[DFT (r2SCAN)] CuNiRhTa (I-4m2): near-Fermi-level density of states (DOS, window half-width ≈ 0.2 eV) = 0.437 states/eV per atom, average band velocity magnitude at EF = 4.861 10⁵ m/s
[DFT (r2SCAN)] Co₂NiPt (I4/mmm): atomic volume = 12.0 Å³ per atom
[r2SCAN+rVV10] TaMo3Se4Te4 (P1), neutral Te-on-Se antisite (site 2 of 4), 24-atom cell: near-Fermi-level density of states (DOS, window half-width ≈ 0.4 eV) = 0.268 states/eV per atom
[hybrid DFT (HSE06)] Al₂As₇In₅ (I-4m2), lead-on-indium substitution (site 1 of 3), substituted fraction x = 1/10: calculated largest energy gap near the Fermi level = 0.367 eV, calculated energy gap between occupied and unoccupied states = 0.000 eV
[DFT (LDA)] (11-20)-oriented layered hexagonal MgMoN₂ surface, 5.8 Å thick film (remark: doubtful: it includes the strain energy of another functional's geometry): surface energy γ = 3.59 J/m^2
[MACE-MPA-0 (machine-learned potential)] Ag₁₁CuTi₄ (Pm-3m): K0 = 89 GPa
[DFT (r2SCAN)] chalcopyrite AgGaTe₂, selenium-on-silver substitution, substituted fraction x = 1/8: calculated largest energy gap near the Fermi level = 0.598 eV, calculated energy gap between occupied and unoccupied states = 0.000 eV [lab value: undoped AgGaTe2 (I-42d): band gap 1.32 eV]
[SevenNet-0 (machine-learned potential)] Hf₃Mg₂O₁₀Ti (Cm): atomic volume = 13.1 Å³ per atom
[hybrid DFT (HSE06)] A15 Mo3Pt (Pm-3n), Co substituting for Pt, 1 in 8: near-Fermi-level density of states (DOS, window half-width ≈ 0.4 eV) = 0.743 states/eV per atom, degree of spin polarisation around EF = -2.85 %, total spin magnetic moment of the cell = 3.634 μB, max. atomic spin moment ms = 2.333 μB
[rVV10] Bi₂GaSbTe₆ (Pm): near-Fermi-level density of states (DOS, window half-width ≈ 0.2 eV) = 0.182 states/eV per atom
[DFT-PBEsol] IrPd2Zn5 (I4/mmm), (100) surface, 5.8 Å film: work function Φ = 4.68 eV
[hybrid DFT (HSE06)] Cu₂LaS₂Te₂Y (Pc): VRH shear modulus G = 30.51 GPa, Young's modulus E in the Hill approximation = 79.09 GPa, YCuSTe–LaCuSTe mixing energy (P21/c endmembers as reference) = 7.336 meV per atom, Voigt-Reuss-Hill Poisson ratio ν_VRH = 0.296, longitudinal wave velocity of the polycrystalline aggregate = 4.131 km/s, transverse wave speed cT in a polycrystalline solid = 2.224 km/s